DFT results

Compound	Symmetry	Case	Functional	Remark	Result	experiment
monoclinic HfO2	P21/c	interstitial Ag, net spin 0 μB at charge +1 and 1 μB at charge 0	r²SCAN	one charge is never the lowest (negative U); this method missed its lab check	(1+/0) defect level above the top of the valence band 4.13 eV; (1+/0) defect level below the bottom of the conduction band 0.45 eV	-
gas-phase electron-impact dissociative ionization TaF3Cl + e⁻ → F⁺ + TaF2Cl + 2e⁻	-	-	CCSD(T)//ωB97X-D3(BJ)	not checked against measurements	Eth (thermochemical, 0 K) 23.00 eV	-
orthorhombic Ni2 Si1	Pnma	randomly located silicon vacancy defects (V_Si), defect-to-lattice-site ratio 6.2:100, corresponding to 19% of the silicon positions	PBEsol	-	minimum Si–Si nearest-neighbor distance 2.92 Å; shortest Si–Ni distance 2.22 Å; minimum Ni–Ni nearest-neighbor distance 2.32 Å	-
amorphous Si3N4 with 4.3 NH2 and 4.3 NH per nm²	-	reaction [C6H4N3]* + Mo(CO)6 → [C6H4N3]Mo(CO)5* + CO at a full inhibitor layer of benzotriazole (bound by benzotriazole + NH2* → C6H4N3* + NH3; 3.4 per nm²), less one molecule per cell,, 1.16 nm² cell, gas at 10 Pa	transition-state theory on HSE06-D3(BJ)//r²SCAN+rVV10	not checked against measurements; an unconfirmed saddle; its edge-sharing tetrahedra may be unusually reactive; one patch of a glass that a learned potential made; the separated products may be too high; the slab has a lower form; with estimated vibrations	log10 of the net rate per site in s⁻¹ at 150 °C, for this reaction in the absence of competing ones -7.9; log10 of the net rate per site in s⁻¹ at 250 °C, for this reaction in the absence of competing ones -6.4; log10 of the net rate per site in s⁻¹ at 350 °C, for this reaction in the absence of competing ones -5.3	-
cleavage of SiHCH3* into CH3* and SiH* on MnP-type RhSi(011) terminated by Si (axis convention b < a < c)	-	-	r²SCAN+rVV10//rev-vdW-DF2	the same calculation in rev-vdW-DF2 missed its lab check	activation energy from the adsorbed reactant 0.91 eV	-
single Mn atom on free-standing graphene with a three-atom vacancy	-	as adsorbed	r²SCAN+rVV10	this method missed its lab check	d⊥ from the sheet mid-plane 0.02 Å	-
gaseous MoCp(CO)2(NO)	-	name: dicarbonyl(cyclopentadienyl)(nitrosyl)molybdenum	binary-encounter-Bethe (BEB) theory on Hartree-Fock orbitals with an ωB97M-V threshold	not checked against measurements; its ionization threshold is unsure; Hartree-Fock's electronic state may differ from DFT's	total ionisation cross section σ_ion for 8 eV electrons 0.0956 Å²; total ionisation cross section σ_ion for 10 eV electrons 1.01 Å²; total ionisation cross section σ_ion for 12 eV electrons 2.35 Å²; total ionisation cross section σ_ion for 15 eV electrons 4.24 Å²; total ionisation cross section σ_ion for 20 eV electrons 8.08 Å²; total ionisation cross section σ_ion for 30 eV electrons 15.0 Å²	-
bare α-Al2O3(0001)	-	I atom (in I3Si; bonded to Si) of reacted SiI4 (split into I3Si (on Al and O) and I (on Al)), coverage 0.73 per nm²	r²SCAN+rVV10	other products may be lower	d(I–Si) 2.43 Å; height relative to the topmost heavy atom of the surface before adsorption 5.4 Å	-
gaseous Fe(CO)2(NO)2	-	name: dicarbonyldinitrosyliron	ωB97M-V//ωB97X-D3(BJ)	not checked against measurements; spin-contaminated	IP_vert 8.70 eV; adiabatic IE 7.58 eV; vertical EA 0.83 eV; adiabatic EA 1.64 eV	-
quartz (SiO2)	P3_221	F substitutional on O (F_O), q = -1, point group C1	PBEsol at r²SCAN's lattice	-	F-Si bond distance at the defect site 1.716 Å	-
gaseous RhCp(NMe3)⁺	-	doublet, cation of: (cyclopentadienyl)(trimethylamine)rhodium	ωB97X-D3(BJ)	-	ZPVE 5.682 eV	-
low-density amorphous InGaZnO4 (4.75 g/cm³)	-	O atom (bonded to 2 Ga and 1 Zn at 1.89 to 1.96 Å), no defects, quench #5	r²SCAN	such values missed their lab check; a learned potential made the glass	NQCC C_Q for ¹⁷O 3.25 MHz; quadrupolar asymmetry parameter ηQ 0.70	-
reaction Rh(cod)Cp(g) + 29 N2O(g) → Rh(s) + 13 CO2(g) + 11/2 H2(g) + 29 N2(g) + 3 H2O(g)	-	cod: 1,5-cyclooctadiene	rev-vdW-DF2	this method missed its lab check, putting depositions too far uphill	reaction energy (electronic) -66.50 eV; Gibbs reaction energy at 200 °C, all gases at 1 bar each -83.02 eV; Gibbs reaction energy at 300 °C, all gases at 1 bar each -85.99 eV; Gibbs reaction energy at 400 °C, all gases at 1 bar each -89.02 eV	-
the gas-phase reaction Zn(OEt)2 + NH3 → Zn(NH2)(OEt) + EtOH	-	-	r²SCAN-D4//PBE0-D3(BJ)	not checked against measurements	enthalpy of reaction at 298 K 19.0 kJ mol⁻¹	-
MgO	Fm-3m	C on O's site	DD-RSH-CAM	-	emission bandwidth at 300 K for electron capture by a center of charge +1 0.79 eV	-
β-Ga2O3	-	O interstitial adjacent to an Al substitutional on Ga (O_i–Al_Ga), ground-state configuration in each charge state	HSE06	not checked against measurements	lowest of the three principal elastic dipole components, charge -2, Fermi level pinned to the VBM (positive = lattice dilation) -6.8 eV; middle eigenvalue of the elastic dipole tensor, charge state -2, EF at the valence band maximum (positive for lattice expansion) 12.4 eV; maximum eigenvalue of the elastic dipole tensor Pij for q = -2 and EF = E_VBM (positive = expansive) 20.0 eV	-
reaction Ni(tmeda)Cl2* → Ni(CH3N(CH2)CH2CH2N(CH3)CH3)Cl2* + H* on Ni/Si-terminated NiSi(111)	-	tmeda: tetramethylethylenediamine	RPBE//rev-vdW-DF2	may be bound too weakly, as this method favours another spin; it probably has a faster way to split	activation energy from the adsorbed reactant 1.93 eV; ETS − E(gas-phase reactant) 1.44 eV	-
Cl segregant at the N-terminated Mo(110)/WC-type TaN(0001) coincidence interface	-	one solute per 1.05 nm² of interface, lattice-matched at 15:14 surface cells with a 0.4° twist, mismatch strain of 1.4% and -0.7% taken up by TaN	r²SCAN	not checked against measurements; an idealized interface, with no sites tried inside the TaN; the fracture surfaces are metastable; the host has moments that may be an artifact	E_seg^FS, solute from a bulk substitutional site in Mo to the Mo fracture surface (negative = binding) -6.71 eV	-
reaction TaF5(CO)(g) + e⁻ → TaF5⁻(g) + CO(g)	-	-	ωB97M-V//ωB97X-D3(BJ)	not checked against measurements	Eth (thermochemical, 0 K) -0.81 eV	-
(0001)-oriented wurtzite AlN between shorted (001)-oriented aluminum electrodes	-	tFE = 8 cation layers, Al (fcc) strained to the FE, abrupt interfaces, single domain, P pointing toward higher layer numbers	r²SCAN+rVV10	not checked against measurements; an electrode reconstructed	mean QTAIM charge of the cations in cation plane 7 2.39 e; mean QTAIM charge of the cations in cation plane 8 2.17 e	-
C14 Laves phase KAu2	-	-	r²SCAN	-	cell parameter a 5.658 Å; cell parameter along the c axis 9.858 Å	a = 5.623, c = 9.791 Å (diffraction)
electron-impact ion-pair formation from gas-phase CoCl2(OH) giving CoCl(OH)⁺ and Cl⁻	-	-	PBE0-D3(BJ)//ωB97X-D3(BJ)	not checked against measurements	Eth (thermochemical, 0 K) 8.42 eV	-
gaseous MoF2Cl4⁺	-	doublet, cation of: tetrachlorodifluoromolybdenum	ωB97X-D3(BJ)	-	ZPVE 0.292 eV; harmonic frequency of the softest vibrational mode 58 cm-1; highest harmonic frequency 771 cm-1	-
cubic Cu2 O1	Pn-3m	Cd substitutional on Cu (Cd_Cu), atoms exchanged with reservoirs of the pure elements	rev-vdW-DF2 with HSE06 band edges	not converged with the cell's size; not checked against measurements	defect formation energy with EF halfway between the VBM and CBM 0.58 eV; preferred defect charge q with the electron chemical potential at mid-gap 1 e	-